At the PBE+D3 level, ThMn12-type titanium dodecaberyllide shows a volume of 8.1 Å³ per atom.
In the lab, SnAu2K2S4 (P-1) shows a volume of 26.85 Å³/atom (diffraction). According to PBE+D3, triclinic SnAu2K2S4 [P-1] has a volume of 26.5 Å³ per atom.
In experiments on FeTi (Pm-3m), the volume is 13.18 Å³/atom (diffraction). According to AM05, CsCl-type FeTi has a volume of 12.4 Å³ per atom.
At the r2SCAN+D4 level, orthorhombic CdEuGeSe4 [Ama2] shows a volume of 27.0 Å³ per atom.